DFT (r2SCAN) gives SrAl4 [I4/mmm] an atomic volume of 22 Å³ per atom.
r2SCAN+rVV10 gives InAs4O6I [P6/mmm] an atomic volume of 18 Å³ per atom.
r2SCAN+rVV10 gives La2ThBi3 [Immm] an atomic volume of 35 Å³ per atom.
DFT (PBE) gives Ni5Al [P2/m] an atomic volume of 11 Å³ per atom.
DFT (r2SCAN) predicts that K12VO3(O2)(PO4)3 [P1] (no spin) has an atomic volume of 17 Å³ per atom.
DFT (r2SCAN) predicts that BiMg2VO6 [Cmcm] has an atomic volume of 13 Å³ per atom.
DFT (PBE) predicts that YRh [Cmcm] has an atomic volume of 21 Å³ per atom. As measured, YRh (Pm-3m) has a volume of 19.77 Å³/atom (diffraction).
DFT (r2SCAN) gives Na2Zn2O3 [P2_1/c] an atomic volume of 13 Å³ per atom. Measurements on it find a volume of 12.91 Å³/atom (diffraction).
vdW-DF-cx gives PdS6Br2 [P2_1/c] an atomic volume of 29 Å³ per atom.
r2SCAN+rVV10 gives CeZr2Sb [Cmcm] an atomic volume of 27 Å³ per atom.
DFT (r2SCAN) predicts that BaHf(BO3)2 [R-3] has an atomic volume of 13 Å³ per atom. As measured, BaHf(BO3)2 (R3c) has a volume of 13.00 Å³/atom (295 K, diffraction).
DFT (r2SCAN) predicts that ThFe2Si2 [I4/mmm] (no spin) has an atomic volume of 16 Å³ per atom.
r2SCAN+rVV10 predicts that potassium hexafluoroaurate(V) [R-3m] has an atomic volume of 14 Å³ per atom. Measurements on it find a volume of 14.83 Å³/atom (diffraction).
r2SCAN+rVV10 gives LaSbSe [P4/nmm] an atomic volume of 28 Å³ per atom.
DFT (r2SCAN) gives sodium orthogermanate [P-1] an atomic volume of 13 Å³ per atom.
DFT (r2SCAN) predicts that Hf3NbN5 [Cm] has an atomic volume of 12 Å³ per atom.
DFT (r2SCAN) gives Rh6Ir4Ge [C2/m] an atomic volume of 14 Å³ per atom.
DFT (PBEsol) predicts that LaIr4B4 [P4_2/n] has an atomic volume of 13 Å³ per atom. In the lab, LaIr4B4 (P42/n) shows a volume of 12.99 Å³/atom (diffraction).
DFT (r2SCAN) gives Pd13Tl3 [P4/mmm] an atomic volume of 16 Å³ per atom.
r2SCAN+rVV10 gives BaAc2Pd2Pt [Cmcm] an atomic volume of 28 Å³ per atom.
r2SCAN+rVV10 predicts that LiSnS2 [P-3m1] has an atomic volume of 19 Å³ per atom.
DFT (r2SCAN) predicts that cupric selenide [P4/nmm] has an atomic volume of 20 Å³ per atom. As measured, CuSe (P63/mmc) has a volume of 19.31 Å³/atom (diffraction).
DFT (r2SCAN) predicts that GdMo2SbO9 [C2/c] has an atomic volume of 16 Å³ per atom.
r2SCAN+U gives Ag8Cr3O13 [P-4] an atomic volume of 15 Å³ per atom.